First-principles data

[DFT-r2SCAN] Zr3SiN [Cmcm]: volume = 16.6 Å³/atom
[DFT-r2SCAN] LiLa(CN2)2 [P21/m]: density = 3.67 g/cm³, energy above competing phases = -4 meV/atom, cohesive energy = 5.86 eV/atom
[DFT-r2SCAN] CeMg2Rh [Cmcm]: volume = 22.3 Å³/atom
[r²SCAN+rVV10] olivine lithium zinc bromide, neutral vacancy on the Zn sublattice, Zn-rich: defect formation energy = 4.61 eV
[rev-vdW-DF2] Bi3Te4 [R-3m]: net moment = 0.00 μB/atom
[r²SCAN+rVV10] orthorhombic CsCu5S3: theoretical band gap = 0.51 eV; vs experiment: band gap 1.41 eV (UV-vis diffuse reflectance)
[RPBE] TaNb4C5 [Immm]: adsorption energy of H by RPBE = 0.16 eV, adsorption energy of OH by RPBE = -0.628 eV, adsorption energy of H less that of OH by RPBE = 0.79 eV
[r²SCAN+rVV10] Sc2Sn2O7 [P21/m]: volume = 13.3 Å³/atom
[DFT-HSE06] AgNO2 (silver nitrite) [Imm2]: theoretical band gap = 2.66 eV
[r²SCAN+rVV10] Cd2Sn2SbAs3 [C2]: volume = 29.5 Å³/atom
[r²SCAN+rVV10] Li3BiBr6 [C2/m]: net moment = 0.00 μB/atom
[DFT-r2SCAN] CsGaS3 [P21/c], (110) surface: surface energy = 0.11 J/m2
[DFT-r2SCAN] Zr2Au(105) surface [I4/mmm]: work function = 3.86 eV
[DFT-PBEsol] BaPdBi(211) surface [Pnma]: surface energy = 0.56 J/m2
[DFT-r2SCAN] AlTi7N8 [Fm-3m]: shear modulus = 194 GPa, Young's modulus = 476 GPa
[r²SCAN+rVV10] orthorhombic lanthanum gallate: bulk modulus = 185 GPa; vs experiment: bulk modulus 172 GPa (isothermal equation of state from diffraction to 2.2 GPa)
[r²SCAN+rVV10] MoSi2-type Ti2Zn: elongation of the equilibrium shape = 1, flatness of the equilibrium shape = 1.07, share of the equilibrium shape on its main form of face = 29 %, mean surface energy of the equilibrium shape = 2.27 J/m², formation energy of a 5 nm particle = 0.099 eV per atom, sphericity of the equilibrium shape = 0.97
[RPBE] BaIrO3 (barium iridate) [C2/c], (010) surface: adsorption energy of H by RPBE = -0.94 eV, adsorption energy of CH3 by RPBE = 0.44 eV, adsorption energy of H less that of CH3 by RPBE = -1.38 eV
[r²SCAN+rVV10] K2HgSnTe4 [I-42m]: volume = 33.8 Å³/atom
[r²SCAN+rVV10] PbGe3Te4 [Pm-3m]: volume = 28.5 Å³/atom
[r²SCAN+rVV10] Tb10In3Sb3 [P-62m], (0001) surface: surface energy = 1.07 J/m2
[r²SCAN+U] suzukiite (BaVSi2O7): net moment = 0.00 μB/atom
[RPBE] Zr5GeSb3(10-10) surface [P63/mcm]: adsorption energy of H by RPBE = -0.89 eV
[the study of adsorption in HSE06 (starting from r²SCAN's structures)] RhCu3(112) surface [I4/mmm]: adsorption energy of S by HSE06 = -1.193 eV
[DFT-r2SCAN] Cu2GeS3 (copper germanium sulfide) [Imm2]: density = 4.45 g/cm³, energy above competing phases = 12 meV/atom, states at Fermi level = 0.05 per eV per atom; vs experiment: Cu2GeS3 (cubic, F-43m): density 4.45 g/cm³ (experimental, not X-ray)
[HSE06+D3] MgInBr3 [Pnma]: theoretical least direct gap = 2.81 eV, theoretical band gap with spin-orbit coupling = 2.30 eV, density = 4.61 g/cm³, energy above competing phases = 0 meV/atom
[DFT-r2SCAN] Pr2Mn3Cu9As7 [P-6]: energy of formation = -0.46 eV/atom
[DFT-r2SCAN] Hf4Co2Cd5 [P2/m], interstitial He: binding energy of one added He atom = -1.36 eV, volume that one added He atom takes up = 5.9 Å³, change of the cell's net moment with one He atom added = 0.00 μB
[DFT-r2SCAN] Lu3B5O12 [Pmna]: Fröhlich coupling α of the electrons = 2.64, binding of the electrons' large polaron = 226.6 meV, mass of the electrons' large polaron = 1.822 mₑ, electronic permittivity behind the polarons = 3.44, static permittivity behind the polarons = 9.8, mean energy of the longitudinal polar phonons = 83 meV
[DFT-r2SCAN] Sr2PoO [P4/nmm]: net moment = 0.00 μB/atom
[r²SCAN+rVV10] Li2ZnGe3 [P3m1]: volume = 16.8 Å³/atom
[r²SCAN+rVV10] 3R-MoSe2 [R3m]: net moment = 0.00 μB/atom